Relaxed structures from a DFT study of Ga on Si's site in SiO2 (P3221)

They can include metastable forms and reference structures, such as a clean host or a free molecule. Learned potentials proposed many of the starting structures, and made any amorphous part.

A periodic cell (48 O and 24 Si atoms), relaxed in DD-RSH-CAM with forces of up to 0.32 eV/Å left:
72
Lattice="-4.9196 -8.521 0 -9.8392 0 0 0 0 -10.8317" pbc="T T T"
Si -13.495 -6.338 -10.828
O -7.143 -6.076 -10.158
O -12.09 -6.063 -10.138
O -9.62 -1.772 -10.118
O -4.707 -1.799 -10.136
O -7.166 -2.524 -9.75
O -4.699 -6.803 -9.718
O -9.617 -6.711 -9.737
O -2.243 -2.474 -9.731
Si -11.024 -6.483 -9.034
Si -6.105 -6.518 -9.033
Si -8.553 -2.239 -9.03
Si -3.649 -2.234 -9.03
O -11.471 -7.826 -8.31
O -6.6 -7.84 -8.304
O -9.044 -3.576 -8.325
O -4.121 -3.576 -8.321
O -5.975 -5.353 -7.957
O -10.907 -5.331 -7.94
O -8.384 -1.098 -7.933
O -3.529 -1.089 -7.932
Si -9.978 -4.254 -7.229
Si -5.056 -4.274 -7.236
Si -7.475 -0.008 -7.22
Si -2.619 -0.003 -7.215
O -13.328 -7.455 -6.512
O -8.467 -7.432 -6.528
O -10.895 -3.153 -6.539
O -5.994 -3.196 -6.536
O -9.078 -4.952 -6.118
O -4.143 -4.977 -6.138
O -6.553 -0.7 -6.118
O -1.722 -0.692 -6.093
Si -8.597 -6.297 -5.42
Si -3.663 -6.311 -5.418
Si -6.107 -2.058 -5.423
Si -1.2 -2.033 -5.418
O -12.117 -6.043 -4.685
O -7.193 -6.045 -4.719
O -4.699 -1.873 -4.722
O -9.629 -1.758 -4.734
O -9.652 -6.753 -4.32
O -4.74 -6.771 -4.341
O -7.178 -2.49 -4.326
O -2.23 -2.521 -4.307
Si -11.047 -6.506 -3.602
Si -6.135 -6.507 -3.625
Si -3.638 -2.282 -3.609
Si -8.579 -2.24 -3.635
O -9.094 -3.583 -2.954
O -11.517 -7.859 -2.911
O -6.622 -7.848 -2.924
O -4.096 -3.626 -2.894
O -10.902 -5.379 -2.487
O -5.982 -5.365 -2.525
O -8.434 -1.121 -2.51
O -3.522 -1.125 -2.519
Si -9.961 -4.287 -1.818
Si -5.048 -4.297 -1.809
Si -7.513 -0.032 -1.81
Si -2.599 -0.037 -1.817
O -13.357 -7.47 -1.105
O -8.444 -7.493 -1.086
O -10.86 -3.218 -1.066
O -5.959 -3.191 -1.123
O -8.991 -4.981 -0.765
O -4.162 -5.002 -0.692
O -6.592 -0.719 -0.709
O -1.647 -0.728 -0.746
Si -8.554 -6.315 -0.02
Si -6.105 -2.062 -0.012
Si -11.012 -2.05 -0.001

A periodic cell (1 Ga, 48 O and 23 Si atoms, charge +3, net moment 2 μB), relaxed in HSE06 with forces of up to 0.13 eV/Å left:
72
Lattice="-4.9196 -8.521 0 -9.8392 0 0 0 0 -10.8317" pbc="T T T"
Si -5.976 -2.043 -10.816
Si -10.766 -2.147 -10.682
O -6.747 -6.291 -10.304
O -4.487 -1.867 -10.252
O -11.8 -5.899 -10.244
O -9.447 -1.568 -9.837
O -9.271 -6.526 -9.624
O -6.924 -2.48 -9.57
O -2.037 -2.529 -9.583
O -4.271 -6.798 -9.47
Si -10.724 -6.242 -9.083
Si -5.885 -6.507 -9
Si -3.5 -2.163 -9.011
Si -8.346 -2.312 -8.92
O -11.563 -7.668 -8.755
O -8.907 -3.629 -8.252
O -6.185 -7.865 -8.202
O -4.035 -3.399 -8.128
O -3.428 -0.852 -8.074
Ga -13.312 -7.817 -8.027
O -5.825 -5.289 -8.004
O -10.827 -5.302 -7.808
O -8.137 -1.131 -7.612
Si -7.41 -8.391 -7.227
Si -5.063 -4.149 -7.161
Si -9.911 -4.154 -7.092
O -6.865 -0.859 -6.947
O -8.327 -7.178 -6.696
O -6.259 -3.272 -6.567
O -10.809 -2.968 -6.529
O -13.557 -7.232 -6.398
O -1.73 -0.537 -5.992
O -9.049 -4.791 -5.912
O -4.258 -4.747 -5.895
Si -6.53 -1.997 -5.655
Si -8.531 -6.22 -5.41
Si -1.487 -1.993 -5.352
Si -3.645 -6.085 -5.303
O -2.862 -2.574 -4.789
O -7.858 -2.123 -4.818
O -7.1 -6.019 -4.676
O -5.279 -1.631 -4.717
O -12.072 -5.905 -4.599
O -9.595 -6.812 -4.358
O -4.657 -6.776 -4.138
O -10.314 -1.799 -4.134
Si -4.064 -2.248 -3.793
Si -10.955 -6.489 -3.559
Si -8.862 -2.148 -3.565
Si -6.205 -6.614 -3.505
O -4.435 -3.65 -3.066
O -6.702 -7.99 -2.927
O -11.472 -7.869 -2.928
O -8.883 -3.611 -2.911
O -3.635 -1.252 -2.603
O -10.776 -5.376 -2.406
O -8.446 -1.089 -2.435
O -5.904 -5.592 -2.314
Si -9.655 -4.409 -1.756
Si -5.093 -4.296 -1.758
Si -2.583 -0.331 -1.815
Si -7.447 -0.029 -1.785
O -13.271 -7.402 -1.069
O -6.063 -3.24 -1.06
O -8.537 -5.286 -1.014
O -1.48 -1.077 -0.904
O -8.354 -7.888 -0.847
O -4.077 -4.882 -0.613
O -10.32 -3.47 -0.633
O -6.522 -0.683 -0.639
Si -8.246 -6.511 -0.054
Si -13.269 -6.213 -0.029
